Compound	Symmetry	Case	Functional	Mean atomic volume [A^3/atom]	measured
wurtzite ZnTe	P63mc	-	optB88-vdW	30	volume 27.59 Å³/atom (diffraction)
Na6CSe	Pmmm	-	PET-OMAD-S (machine-learned potential)	28	-
VPO5	P4/nmm	-	PET-OMat-S+D3(BJ) (machine-learned potential)	12	VPO5 (Pnma): volume 11.87 Å³/atom (diffraction)
TaW	Cmme	+0.5% biaxial strain parallel to (100)	PBEsol	17	-
η2-AlCu	-	-	EAM (force field)	13	volume 14.03 Å³/atom (diffraction)
CoSO4	Cmcm	spins alternating (001) planes	r²SCAN	11	CoSO4 (Pnma): volume 11.45 Å³/atom (diffraction)
CuAl2-type CrSb2	-	opposite spins on successive (110) layers	PBEsol	19	CrSb2 (Pnnm): volume 22.59 Å³/atom (diffraction)
ZnGeSi2N4	I-4	under 8 GPa	PBEsol	11	-
chalcopyrite AgAlSe2	-	-3% biaxial strain parallel to (110)	PBE+D3(BJ)	24	unstrained AgAlSe2 (I-42d): volume 23.83 Å³/atom (diffraction)
Rb4PCl	P-6m2	under 2 GPa	PW91	33	-
zinc-blende InSb	-	-	PBE+D3(BJ)+SOC	35	volume 34.12 Å³/atom (diffraction)
B1 KI	-	under 6 GPa	PBE	35	KI (Fm-3m) at ambient pressure: volume 44.09 Å³/atom (diffraction)